Calculated properties

PBE+D3(BJ) predicts that rhombohedral AuBiSbCl (R3m) (at 1 GPa) has a volume of 31.7 Å^3/atom.
MACE-MPA-0 (machine-learned potential) predicts that orthorhombic Ti4CN3 (Cmmm) (+3.6% uniaxial strain along [001]) has a volume of 9.8 Å^3/atom.
PBE gives orthorhombic ZrTi2V2N5 (Immm) a volume of 9.8 Å^3/atom.
SevenNet-l3i5 (machine-learned potential) gives orthorhombic RuCuAl4 (Cmmm) (-1.5% biaxial strain in the (100) plane) a volume of 13.9 Å^3/atom.
PBE predicts that Cs2SnBr6 (Fm-3m) has a volume of 39.6 Å^3/atom.
BLYP gives orthorhombic PtCdGa4Bi4 (C222) (at 4.5 GPa) a volume of 26.8 Å^3/atom.
r²SCAN predicts that orthorhombic TaWMo2P4 (Amm2) (+2% biaxial strain in the (001) plane) has a volume of 15.1 Å^3/atom.
PBEsol gives trigonal InGaAlAs3 (P3m1) a volume of 24.5 Å^3/atom.
SevenNet-0 (machine-learned potential) gives kesterite Ag2ZnSnS4 a volume of 23.7 Å^3/atom.
SevenNet-l3i5 (machine-learned potential) gives rhombohedral PtMgO2 (R-3m) a volume of 11.8 Å^3/atom.
MACE-MPA-0 (machine-learned potential) predicts that CuAu-ordered Ga2PAs (P-4m2) (-0.8% biaxial strain in the (001) plane) has a volume of 22.0 Å^3/atom.
PBEsol predicts that monoclinic SiGe5N8 (Pm) (-0.75% biaxial strain in the (010) plane) has a volume of 12.1 Å^3/atom.
Experimentally, SrSnO3 (Pnma) at ambient pressure has a volume of 13.07 Å³/atom (diffraction). r²SCAN predicts that cubic SrSnO3 (at 16 GPa) has a volume of 12.4 Å^3/atom.
PBEsol predicts that trigonal MgZnO2 (P3m1) has a volume of 11.9 Å^3/atom.
PBE+D3(BJ) predicts that HfTeSe (P3m1) has a volume of 26.5 Å^3/atom.
PBEsol predicts that monoclinic Hf4S5Se2Te (Cm) has a volume of 23.8 Å^3/atom.
PET-OMAD-S (machine-learned potential) predicts that orthorhombic AuSn8Sb (C222) (-1.5% biaxial strain in the (001) plane) has a volume of 26.3 Å^3/atom.
GFN1-xTB (tight binding) gives tetragonal Al4P3As (I-42m) a volume of 21.4 Å^3/atom.
r²SCAN predicts that orthorhombic BaPbPI (Pmm2) has a volume of 47.9 Å^3/atom.
LDA gives monoclinic Ni4GeSi3 (Pm) (+1.5% uniaxial strain along [001]) a volume of 11.9 Å^3/atom.
Experimentally, unstrained AlAs (F-43m) has a volume of 22.67 Å³/atom (diffraction). r²SCAN predicts that AlAs (-1.5% biaxial strain in the (110) plane) has a volume of 22.5 Å^3/atom.
PBE gives RuNiGe (P63/mmc) a volume of 13.4 Å^3/atom.
r²SCAN predicts that trigonal Mg6S2Se3Te (P3m1) has a volume of 26.1 Å^3/atom.
PBEsol gives tetragonal HfSnSi2O8 (I-4m2) (-2% biaxial strain in the (110) plane) a volume of 10.5 Å^3/atom.
PBE+U gives hexagonal Gd5Au9Zn3Si4 (P-6) a volume of 19.6 Å^3/atom.
In the lab, LiPd (Pm-3m) shows a volume of 13.19 Å³/atom (diffraction). MACE-MPA-0 (machine-learned potential) gives B2 LiPd a volume of 13.5 Å^3/atom.
As measured, WO3 (P6/mmm) has a volume of 14.99 Å³/atom (diffraction). r²SCAN predicts that hexagonal WO3 (P6/mmm) has a volume of 14.9 Å^3/atom.
Experimentally, MoB (I41/amd) has a volume of 10.23 Å³/atom (diffraction). PBE gives β-MoB a volume of 10.4 Å^3/atom.
PET-OMat-S (machine-learned potential) predicts that Zr10Pb7 (P-31m) has a volume of 23.9 Å^3/atom.
PBEsol predicts that orthorhombic Hf3Nb (Pmm2) has a volume of 20.5 Å^3/atom.
PET-OMAD-S (machine-learned potential) gives monoclinic Nb3AsP2 (Cm) (Cm order with 50% unlike pairs) a volume of 16.1 Å^3/atom.
r2SCAN+D3(BJ) predicts that Sn5MgO6 (P4mm) has a volume of 17.3 Å^3/atom.